pucherite (BiVO4): calculated and measured properties

Volume
- lab: 13.46 Å³/atom (diffraction)
- lab: 13.51 Å³/atom (diffraction)
- lab: 13.44 Å³/atom (diffraction)
- calculated, r2SCAN+rVV10: 13.09 Å³/atom
- calculated, DFT-PBEsol: 13.11 Å³/atom
- calculated, DFT-r2SCAN: 13.3 Å³/atom
- calculated, r2SCAN+D3(BJ): 13.12 Å³/atom
- calculated, r2SCAN+U: 13.31 Å³/atom
- calculated, MACE-MPA-0 (machine-learned potential): 13.74 Å³/atom
- calculated, PET-OMat-S (machine-learned potential): 13.78 Å³/atom
- calculated, DFT-HSE06: 13.44 Å³/atom
- calculated, DFT-PBE: 13.78 Å³/atom
- calculated, the RPA on the volume (on r2SCAN's orbitals): 13.42 Å³/atom

Density
- lab: 6.69 g/cm³ (pucherite)
- calculated, r2SCAN+rVV10: 6.85 g/cm³
- calculated, DFT-PBE: 6.506 g/cm³
- calculated, r2SCAN+U: 6.74 g/cm³
- calculated, DFT-r2SCAN: 6.74 g/cm³
- calculated, DFT-HSE06: 6.671 g/cm³